| crystal | symmetry | case | functional | remark | result | experiment |
|---|---|---|---|---|---|---|
| ZnIn2SnN4 | Pmn21 | - | HSE06 hybrid DFT | - | computed E_gap 1.05 eV | - |
| Cs1 Li1 Ni6 O12 Sb2 | C2/m | - | r2SCAN+U | the magnetic order is undecided | magnetic moment per atom 0.18 μB/atom | - |
| Ge64 Pd1 | R-3m | (01-12) surface | r2SCAN meta-GGA | - | WF 4.71 eV | - |
| Sr10Ni5O19 | Immm | - | r2SCAN meta-GGA | the magnetic order is undecided | magnetic moment per atom 0.08 μB/atom | - |
| Al2 N6 W3 | Cmcm | (001) surface | r2SCAN meta-GGA | - | surface energy 1.99 J m-2 | - |
| O6 Pa1 Rb2 Ta1 | Imma | - | r2SCAN meta-GGA | - | magnetic moment per atom 0.00 μB/atom | - |
| Al2 N4 Sr3 | Pnna | (001) surface | r2SCAN+rVV10 | - | ionization energy 2.35 eV | - |
| monazite-type NdAsO4 | - | - | PBE0 | - | E_form -2.46 eV/atom | - |
| Ge1 In2 Li2 Se6 | Cc | - | HSE06 hybrid DFT | - | computed E_gap 2.14 eV | band gap 2.3 eV (powder) |
| Bi2 La1 S6 Sb1 | P2_1/m | - | r2SCAN+rVV10 | - | magnetic moment per atom 0.00 μB/atom | - |
| Ge1 N32 Sc35 | P3m1 | - | r2SCAN meta-GGA | - | average volume per atom 12.0 Å^3/atom | - |
| Sc2 Th2 Y5 | Cmcm | (001) surface | r2SCAN meta-GGA | on (001), next to Sc and Y | kinetic barrier to dissociative adsorption of CH4 gas with the r2SCAN meta-GGA 0.64 eV; DFT-r2SCAN transition-state energy for bond cleavage in CH4 0.64 eV | - |
| B1 Hf5 Si3 | P6_3/mcm | - | r2SCAN meta-GGA | - | E_form -0.81 eV/atom | - |
| Ge1 Se3 Si1 Te1 | P1 | - | r2SCAN meta-GGA | - | E_form -0.32 eV/atom | - |
| Cs3 H6 La1 | Fm-3m | - | HSE06 hybrid DFT | - | computed minimum direct band gap 3.10 eV; computed fundamental gap including spin–orbit effects 3.02 eV; mass density 3.15 g/cm3; energy relative to competing phases 148 meV atom⁻¹ | - |
| γ-brass Cu5Zn8 | - | (110) surface | r2SCAN meta-GGA | - | surface energy 1.35 J m-2 | - |
| In31 Mo1 S8 Se40 | P1 | - | r2SCAN+rVV10 | - | average volume per atom 25.0 Å^3/atom | - |
| N8 Ta3 Ti5 | Im-3m | compare: mixture | LDA against the same mixture relaxed again | - | ΔE_LDA vs. competing-phase mixture 73 meV atom⁻¹ | - |
| Cs2Zn25Te26 | P-4m2 | - | r2SCAN+rVV10 | - | mass density 5.66 g/cm3; energy relative to competing phases 29 meV atom⁻¹; energy of cohesion 2.61 eV/atom | - |
| Ni6Sc2O9 | P-31m | (2-1-12) surface | r2SCAN+U | - | surface energy 1.08 J m-2 | - |
| Al2 Cs1 F15 Ti2 | C2 | - | r2SCAN meta-GGA | - | K0 27 GPa | - |
| Ga1 O4 Ta1 | I4_1md | - | HSEsol | - | E_form -2.58 eV/atom | - |
| Br6 Cs2 Ge1 Sn1 | R3 | (3-2-12) surface | r2SCAN+rVV10 | perhaps lowered by a distortion | surface energy 0.23 J m-2 | - |
| Cu7 Se4 | Pnma | - | r2SCAN meta-GGA | - | average volume per atom 17.2 Å^3/atom | - |